Benchmark for ErMnNi4 (F-43m)

Lattice constant a
- calculated, PBEsol: 6.792 Å
- experiment: 6.96 Å (polycrystal, Debye-Scherrer X-ray diffraction)